Compound & Space group & Case & Functional & Remark & Atomic volume [Å³/atom] & expt. \\
\hline
SiGe & P-6m2 & - & r2SCAN & - & 21.3 & - \\
Zn$_{2}$ScAl$_{3}$O$_{8}$ & R$\bar{3}$m, No. 166 & - & PBEsol & - & 10.0 & - \\
dibismuth tritelluride & R$\bar{3}$m, No. 166 & - & PBEsol+D3 & - & 32.4 & volume = 33.95 Å³/atom (diffraction) \\
Cd$_{2}$Zn$_{3}$SeTe$_{4}$ & R3m, No. 160 & at 0.5 gigapascals & rev-vdW-DF2 & doubtful: the cell isn't fully relaxed & 30.5 & - \\